Experimentally, Cd2ZnSe3 (alloy, P63mc) has a band gap of 1.99 eV (295 K, photoluminescence). When Cd2ZnSe3 [Cc] is calculated with DD-PBE0, the calculated bandgap is 1.6 eV. We ran r²SCAN+rVV10 on orthorhombic TaAl [Cmmm] and found that its average volume per atom is 16 Å³ per atom. When Hf6N2O [P-31m] is calculated with HISS, the calculated bandgap is 0.0 eV. We ran r²SCAN on tetragonal LaScSi [P4/nmm] and found that its DOS within ~0.2 eV of EF is 1.442 states/eV per atom, its Drude ħω_p (rms average over x, y and z) is 2.508 eV, its Drude plasma frequency for light polarized in the basal plane is 2.080 eV, its ωp ∥ c is 3.196 eV, its direction-averaged ρλ is 16.85 10⁻¹⁶ Ω m² and its bulk resistivity × MFP, basal plane is 18.68 10⁻¹⁶ Ω m². When tetragonal Ru₃Pt₂Ni [P4/mmm] ((100) biaxial strain, ε = +0.75%) is calculated with HSE, the average volume per atom is 13 Å³ per atom. We ran LDA on tetragonal Sb₂Te [P4/nmm] and found that its DOS within ~0.2 eV of EF is 0.462 states/eV per atom. When tetragonal HfZrCN [P4/mmm] is calculated with SCAN, the DOS within ~0.2 eV of EF is 0.222 states/eV per atom and the mean Fermi velocity ⟨vF⟩ is 9.049 10⁵ m/s. We ran r²SCAN on VGaF6 [R-3] (+1.5% biaxial strain in the (0001) plane) and found that its highest spin magnetic moment among all atomic sites is 1.656 μB, its total energy per atom referenced to zero strain is 0.702 meV atom⁻¹ and its mean in-plane stress σ∥ (positive = tensile) is 0.609 GPa. We ran PET-OMat-S (machine-learned potential) on ZnCd3SSe2Te [Cm] (+3% uniaxial strain along [010]) and found that its average volume per atom is 29 Å³ per atom. We ran HSE on orthorhombic BaIn₃Bi [Fmm2] and found that its average volume per atom is 33 Å³ per atom. We ran PET-OMAD-S (machine-learned potential) on tetragonal RuRhGa₂ [P4/mmm] and found that its GH is 92.32 GPa, its E_VRH is 240.2 GPa, its single-crystal elastic constant C11 is 326.6 GPa, its single-crystal elastic constant C12 is 130.6 GPa, its single-crystal elastic constant C13 is 147.6 GPa and its single-crystal elastic constant C33 is 304.7 GPa. We ran r²SCAN on orthorhombic AuInSSe [I2₁2₁2₁] (remark: doubtful: this method may have relaxed the cell to another structure than the given one) and found that its average volume per atom is 26 Å³ per atom. When monoclinic CaZrTi₂O₇ [C2] is calculated with r²SCAN, the a-axis length is 6.693 Å, the b lattice parameter is 9.113 Å, the cell length c is 5.162 Å, the ρ is 3.640 g cm⁻³, the mean nearest-neighbour (NN) spacing is 1.886 Å and the lattice angle β of the conventional cell is 100.7 deg. We ran r²SCAN on orthorhombic Hf₃C [Immm] (with the lattice vectors of Ti₃C) and found that its wavenumber of the lowest-lying optical phonon at the Brillouin zone centre (negative if imaginary) is 122.2 1/cm. We ran r²SCAN+D3(BJ) on cubic Rb₂SrOsO₆ [Fm3̄m] and found that its enthalpy of formation is -1.9 eV per atom. When orthorhombic Ti₅Sn [Cmmm] is calculated with r²SCAN, the ρ is 5.569 g cm⁻³, the mean nearest-neighbour (NN) spacing is 2.847 Å, the a-axis length is 4.058 Å, the b lattice parameter is 13.18 Å, the cell length c is 3.993 Å and the mean first-shell distance ⟨R⟩ for the Ti site is 3.055 Å. When orthorhombic Hg₂Zn₃S₂Te₃ [Imm2] is calculated with r²SCAN (remark: doubtful: the gap is so narrow that the bands may be inverted), the electron band mass is 0.06 mₑ. In experiments on unstrained As2S2Se (amorphous), the optical gap is 2.1 eV. We ran DSH on rhombohedral As₂S₂Se [R3̄m] (with the lattice vectors of Sb₂S₂Se) and found that its calculated bandgap is 0.7 eV. When orthorhombic InAl₄P₃As₂ [Imm2] is calculated with HSE (remark: without LO-TO splitting), the highest Γ-point phonon frequency is 447 1/cm. We ran r²SCAN on Ba2HfMnO6 [Fm-3m] (remark: not the ground state) and found that its magnetic moment per atom is 0.3 Bohr magnetons per atom. When In2Ga2P3As [Fmm2] is calculated with LAK, the average volume per atom is 24 Å³ per atom. When monoclinic HfVS₄ [P2/m] is calculated with BEEF-vdW (remark: doubtful: it relaxed to a cell whose proportions differ from the given one's by over 8%), the average volume per atom is 22 Å³ per atom. We ran LDA on rhombohedral Ti₃Mo₃PtAl [R3] and found that its enthalpy of formation is -0.4 eV per atom. When orthorhombic CaLaNi₂Si₄ [Amm2] ((100) biaxial strain, ε = +3%) is calculated with r²SCAN, the wavenumber of the lowest-lying optical phonon at the Brillouin zone centre (negative if imaginary) is 93.41 1/cm.